First-principles data

half-Heusler PdTiGe; PET-OMat-S (machine-learned potential) (remark: without LO-TO splitting); highest-frequency Γ mode without LO–TO splitting: 243 cm^-1
Ruddlesden-Popper Sr2TiO4 (I4/mmm), -2% biaxial strain in the (001) plane; PET-MAD-S 1.6 (machine-learned potential); ΔE vs. the undeformed cell: 10.02 meV per atom; mean in-plane stress (negative in compression): -6.177 GPa
MgCdSe2 (P3m1); PET-OMAD-S (machine-learned potential) (remark: without LO-TO splitting); highest-frequency Γ mode without LO–TO splitting: 290 cm^-1
Al (Fm-3m); DFT (r2SCAN); density of states N(E) averaged over approximately EF ± 0.2 eV: 0.349 states/eV per atom; average Fermi velocity: 15.44 10⁵ m/s
Nb2WTa (Fm-3m); PET-MAD-S 1.6 (machine-learned potential); polycrystalline longitudinal sound velocity: 3.970 km s⁻¹; shear sound speed (polycrystalline): 1.804 km s⁻¹; Debye temperature from elastic constants: 233.1 K
ordered AlAs0.5Sb0.5 (P-4m2); DFT-PBEsol; orientationally averaged effective hole mass (harmonic average): 0.188 m_0; Voigt–Reuss–Hill shear modulus: 33.17 GPa; E_Hill: 84.37 GPa; second-order elastic constant C11: 112.5 GPa; second-order elastic constant C12: 26.25 GPa
Al2RhTi (P4/mmm); DFT (r2SCAN); average volume per atom: 14.7 A^3/atom
AgCu2In (P-6m2); rev-vdW-DF2 (remark: doubtful); average Fermi velocity: 9.768 10⁵ m/s
Li3Au (Fm-3m); SCAN; density of states N(E) averaged over approximately EF ± 0.2 eV: 0.293 states/eV per atom; average Fermi velocity: 7.817 10⁵ m/s
rock-salt barium sulfide, +0.8% biaxial strain in the (001) plane; PET-OMat-S+D3(BJ) (machine-learned potential); wavenumber of the lowest-lying optical phonon at the Brillouin zone centre (negative if imaginary): 136.5 cm^-1; Tr(κL)/3 at room temperature: 6.310 W/m·K; κL perpendicular to c at room temperature: 6.056 W/m·K; c-axis component of the lattice thermal conductivity tensor at room temperature: 6.817 W/m·K; direction-averaged lattice contribution to the thermal conductivity at room temperature with every element isotopically pure: 6.344 W/m·K
Au2PdIn (P3m1); WC (remark: doubtful); average Fermi velocity: 7.764 10⁵ m/s
rock-salt barium oxide (Fm-3m); PET-OMAD-S (machine-learned potential); compression modulus: 73 GPa [observed: bulk modulus = 66.2 GPa (halite, isothermal)]
Li2CN2 (I4/mmm), -1.5% biaxial strain in the (001) plane; hybrid DFT (HSE06); calculated smallest direct gap: 4.982 eV
ZrZn (Pm-3m); DFT-PBEsol (remark: doubtful); average Fermi velocity: 2.852 10⁵ m/s
Pb3CaTe4 (Pm-3m); PET-OMAD-S (machine-learned potential); shear sound speed (polycrystalline): 1.691 km s⁻¹; Debye temperature from elastic constants: 175.0 K
zinc-blende GaSb (F-43m); DFT-PBE; average volume per atom: 29.9 A^3/atom
B19 IrW (Pmma); DFT-PBE; average volume per atom: 15.2 A^3/atom [observed: volume = 14.78 Å³/atom (diffraction)]
vacancy-ordered double perovskite cesium hexachloroplatinate (Fm-3m); DFT-PBEsol; average volume per atom: 29.4 A^3/atom [observed: volume = 29.41 Å³/atom (diffraction)]
InAlPAs (Pmm2); DFT-PBEsol; orientationally averaged effective hole mass (harmonic average): 0.176 m_0; Voigt–Reuss–Hill shear modulus: 35.02 GPa; E_Hill: 90.04 GPa; polycrystalline Poisson's ratio ν (Hill average): 0.286; empirically estimated Vickers hardness: 5.287 GPa
Ga3P2As (I-4m2); DFT (r2SCAN); average volume per atom: 21.0 A^3/atom
hexagonal diamond silicon (P6_3/mmc); RPBE; wavenumber of the lowest-lying optical phonon at the Brillouin zone centre (negative if imaginary): 106.6 cm^-1
CdZnS2 (P-4m2); DFT (r2SCAN); electron effective mass m*: 0.17 m_0
WZrN (P4/nmm); SevenNet-l3i5 (machine-learned potential); enthalpy of formation: -0.20 eV atom⁻¹
IrNi (P-3m1); DFT-PBEsol; average volume per atom: 12.5 A^3/atom